Computed values

HSE06@PBE run on AlBr3 (aluminum bromide) (space group C2/m, #12), nanosheet, thickness of 3 layers finished: calculated band-gap energy = 4.90 eV
PBE+D3(BJ) run on K4OI2 (space group I4/mmm, #139) finished: calculated band-gap energy = 1.32 eV
HSE06@PBE run on MgF2 (magnesium fluoride), (100)-oriented slab, ca. 9 Å thick finished: calculated band-gap energy = 8.60 eV
HSEsol run on In3Ru (space group P42/mnm, #136), (001) slab, film 10.8 angstroms in thickness finished: calculated band-gap energy = 0.00 eV
PBE+D3 run on Te5Se (space group P2, #3), (100) slab, film 11.6 angstroms in thickness finished: calculated band-gap energy = 0.33 eV
GGA-PBEsol run on SnGeSi6O16 (space group C2, #5) finished: calculated band-gap energy = 3.93 eV
HSE06@PBE run on HfPtSe4 (space group C2/m), sheet, 2 layers finished: calculated band-gap energy = 0.98 eV
HSE06@PBE run on hexagonal gallium telluride (space group P63/mmc, #194), nanosheet, 1 monolayer finished: calculated band-gap energy = 2.07 eV; vs measured: GaTe (P63/mmc): smallest direct gap = 1.45 eV (film, optical transmission)
HSE06@PBE run on α-germanium selenide, nanosheet, thickness of 2 layers finished: calculated band-gap energy = 1.47 eV; vs measured: GeSe (Pnma): band gap = 1.26 eV (nanostructure, 4 layers, diffuse reflectance)
GGA-PBEsol run on Al3GaAs2SbP (space group Pm, #6) finished: calculated band-gap energy = 0.56 eV
r²SCAN+SOC run on Zr2CN (space group P4/mmm, #123), (110) slab, film 13.8 angstroms in thickness finished: calculated band-gap energy = 0.00 eV
HSE06@PBE run on baddeleyite-type NbNO (space group P21/c, #14), (010) slab, film 5.0 angstroms in thickness finished: calculated band-gap energy = 2.04 eV; vs measured: NbNO (P21/c): band gap = 2.1 eV (film)